We ran GGA-PBE on the (10-10) surface of MoC (P63/mmc) (10.1 Å film) and found that its surface formation energy is 2.15 J m⁻².

We ran GGA-PBE on the bcc Ta (001) surface (13.1 Å thick film) (remark: doubtful: it includes the strain energy of another functional's geometry) and found that its surface formation energy is 2.49 J m⁻². In the lab, Ta (bcc, Im-3m) shows a mean surface energy of 2.9 J/m² (value for 0 K).

When the Bi2O2Se (101) surface (I4/mmm, no. 139) (11.2 Å thick film) is calculated with LDA, the theoretical minimum direct band gap is 1.392 eV.

When the (11-20) surface of GaAlPSb (R3m) (8.2 Å film) is calculated with HSE06@PBE, the EA is 3.86 eV.

When the FeSi-type MnSi (001) surface (4.5 Å thick film) is calculated with GGA-PBE, the electron work function is 4.39 eV.

When Sn3CSi12 (P3m1, no. 156) is calculated with GGA-PBE, the enthalpy of formation is 0.20 eV per atom.

When InGa2P2As (Imm2, no. 44) is calculated with revTPSS, the electron effective mass is 0.07 m₀.

When the B1 LuS (001) surface (10.6 Å thick film) is calculated with GGA-PBEsol, the electron work function is 2.46 eV.

We ran MACE-MPA-0 (machine-learned potential) on Fe2CoNi (Pmmm, no. 47) and found that its lowest optical phonon frequency at Γ (imaginary shown as negative) is 109.6 cm^-1.

When the TaIrSi (010) surface (Pnma, no. 62) (7.6 Å thick film) is calculated with PET-MAD-S 1.6 (machine-learned potential), the surface formation energy is 2.93 J m⁻².

We ran GGA-PBE on a neutral B vacancy (VB) (site 2 of 2) in ScNbB2 (Pmn21, no. 31) (supercell size: 32 atoms, reference: pure elements) and found that its defect formation enthalpy ΔH_f is 2.81 eV.

When the InGa4AlN6 (010) surface (Cm, no. 8) (14.7 Å thick film) is calculated with LDA, the ionization energy is 6.25 eV.

We ran MACE-MPA-0 (machine-learned potential) on NaBiTi2O6 (R3, no. 146) and found that its V/N is 12.1 Å^3/atom.

We ran AM05 on Ba3ZrTi2O9 (Cmm2, no. 35) and found that its theoretical max. energy gap near E_F is 2.167 eV and its theoretical energy of the lowest unoccupied state relative to the highest occupied state is 2.167 eV.

When the NaBiF4 (11-20) surface (R-3m, no. 166) (4.1 Å thick film) is calculated with GGA-PBEsol, the ionization energy is 6.87 eV.

When HfGeO4 (F222) is calculated with GGA-PBE, the length of lattice vector a is 5.446 angstrom, the lattice parameter b is 5.448 angstrom, the length of lattice vector c is 10.20 angstrom, the calculated density is 6.913 g cm⁻³, the nearest-neighbor distance averaged over all atoms is 1.950 angstrom and the average distance between Ge and its 6 nearest neighbours is 1.948 angstrom.

We ran optB88-vdW on TaWO4 (P-6m2, no. 187) (remark: doubtful) and found that its density of states within about 0.4 eV of the Fermi energy is 0.340 states/eV per atom.

We ran LDA on CsCl-type MgRh and found that its density of states within about 0.4 eV of the Fermi energy is 0.712 states/eV per atom.

We ran LDA on PbGeSi4N8 (Pm, no. 6) (remark: doubtful: it includes the strain energy of another functional's geometry) and found that its enthalpy of formation is -0.70 eV per atom.

We ran PET-OMat-S (machine-learned potential) on KLiSnN2 (P-4m2, no. 115) and found that its bulk modulus K is 52 GPa.

We ran EAM (force field) on L10 PdPt and found that its G_VRH is 63.99 GPa, its Hill Young's modulus E_H is 177.8 GPa, its alloy formation energy referenced to the Fm-3m phases of palladium and platinum is 12.12 meV atom⁻¹, its Poisson's ratio ν_H in the Hill approximation is 0.390, its longitudinal wave velocity of the polycrystalline aggregate is 4.566 km/s and its shear sound speed (polycrystalline) is 1.941 km/s.

When a neutral Nb-on-Ta antisite defect (NbTa) in ordered Ta0.5Nb0.5N (P-6m2, no. 187) (supercell size: 48 atoms, reference: pure elements) is calculated with PET-MAD-S 1.6 (machine-learned potential), the defect formation enthalpy ΔH_f is -0.13 eV.

When Mn2Fe3Co3 (R-3m, no. 166) is calculated with LDA, the magnetization M is 2.03 μB/atom.

We ran LDA on the SnC (11-20) surface (P3m1, no. 156) (5.3 Å thick film) (remark: doubtful: it includes the strain energy of another functional's geometry) and found that its surface formation energy is 1.22 J m⁻².

When the perovskite LaLuO3 (001) surface (8.7 Å thick film) is calculated with GGA-PBEsol, the theoretical minimum direct band gap is 3.260 eV. In the lab, LaLuO3 (Pnma) shows an optical gap of 5.6 eV (at an unstated temperature, on a single crystal).

We ran PBE+D3(BJ) on a Br substitutional on Se (BrSe) in PtSeTe (P3m1, no. 156) (site fraction 1/9) and found that its length of lattice vector a is 3.926 angstrom, its length of lattice vector c is 4.971 angstrom, its average bond length at the dopant site (3 nearest neighbors) is 2.725 angstrom and its ΔV_atom/V_atom is 1.401 %.

When the ordered Sr0.2Ca0.8S (11-20) surface (R-3m, no. 166) (8.1 Å thick film) is calculated with r²SCAN (remark: doubtful: it includes the strain energy of another functional's geometry), the surface formation energy is 0.99 J m⁻².

When the (0001) surface of beta-Si3N4 (P63/m) (4.4 Å film) is calculated with HSE, the ionization energy is 6.61 eV.

When the AgCu2Sn (010) surface (P21/m, no. 11) (9.0 Å thick film) is calculated with LDA, the density of states within about 0.2 eV of the Fermi energy is 0.287 states/eV per atom.

When a Si substitutional on B (SiB) in a sheet of BN (25% Si-doped) is calculated with HSEsol (remark: doubtful), the ionization energy is 5.20 eV.

When the ordered Ga0.5Al0.5N (11-20) surface (P3m1, no. 156) (6.3 Å thick film) is calculated with GGA-PBE, the ionization energy is 5.83 eV.

When a N substitutional on O (NO) in α-quartz SiO2 (site fraction 1/18) is calculated with r²SCAN (remark: doubtful: it includes the strain energy of another functional's geometry), the substitutional energy is 5.22 eV.